Calculated properties

GdPdPt2 (space group P4/mmm, #123) / DFT-r2SCAN / magnetization M: 0.00 μB/atom
AgMnSi2O6 (space group C2/c, #15) / DFT-r2SCAN / calculated band gap E_g: 0.87 eV
RbAuBr3Cl (space group Pc) / r2SCAN+rVV10 / energy relative to competing phases: -5 meV atom⁻¹
Li3Ca4Ag (space group Im-3m, #229) / DFT-PBE / cell volume per atom: 29.1 Å3/atom
RbTlSe2 (space group I4/mcm, #140) / r2SCAN+rVV10 / cell volume per atom: 30.5 Å3/atom
SrIBr (space group P4/nmm, #129) / HSEsol / calculated lowest direct bandgap: 4.70 eV / calculated band gap including spin-orbit coupling: 4.36 eV / D_calc: 4.86 g/cm3 / energy relative to competing phases: 34 meV atom⁻¹ [measured: SrIBr (Pnma): optical gap = 5.7 eV (78 K)]
ScNi4Zn3 (space group P4/mmm, #123) / DFT-PBE / E_form: -0.32 eV per atom
CsSi2O3N (space group P6322, #182) / r2SCAN+rVV10 / cell volume per atom: 15.4 Å3/atom